r2SCAN gives Ge<sub>2</sub>NbSi<sub>2</sub>W (space group C2/m) (pressure: 2.5 GPa) a longest center-to-vertex distance in the Nb coordination polyhedron of 2.717 Å and a volume change of -1.289 %. N12 predicts that Cs<sub>4</sub>PRb<sub>2</sub>Sb (space group P-6m2) (keeping the Cs<sub>4</sub>K<sub>2</sub>SbP lattice) has a C<sub>11</sub> of -0.48 GPa, a C<sub>12</sub> of 32.01 GPa, a C<sub>13</sub> of 5.59 GPa, a C<sub>33</sub> of 17.96 GPa and a C<sub>44</sub> of 4.79 GPa. PBEsol predicts that O<sub>9</sub>Sr<sub>3</sub>Ta<sub>2</sub>Zr (space group P-3m1) has an average volume per atom of 13.3 Å3/atom. r2SCAN predicts that Ni<sub>3</sub>Ti<sub>2</sub>V (space group R-3m) (-2% [1-100] uniaxial strain) has a theoretical E<sub>gap</sub> of 0.00 eV. optB88-vdW predicts that Co<sub>2</sub>Ni<sub>3</sub>Pt<sub>5</sub> (space group C2/m) has a near-Fermi-level density of states (DOS, window half-width ≈ 0.2 eV) of 1.283 states/eV per atom, a near-E<sub>F</sub> spin polarization of -56.01 % and a largest atomic spin magnetic moment of 1.831 Bohr magnetons. Measurements on unstrained CuO3Se (Pnma) find a saturation moment per atom of 0.16 μB (powder, SQUID magnetometry in 1 T). r2SCAN gives monoclinic CuO3Se (space group P21/m) (fixed AgSeO3 cell) a net spin moment of 0.16 Bohr magnetons per atom. When Cd2SnO4 (Pbam) is measured, a = 5.546, b = 9.888, c = 3.193 Å (diffraction, on the paper's own axes). r2SCAN gives Cd2SnO4 (space group Pbam) an a of 5.606 Å, a b lattice parameter of 9.967 Å, a lattice parameter c of 3.209 Å, a density of 7.548 g/cm^3 and an average distance from each atom to its closest neighbor of 2.134 Å. optPBE-vdW gives Ti3TaCo4 (space group P4/mmm) an average volume per atom of 13.4 Å3/atom.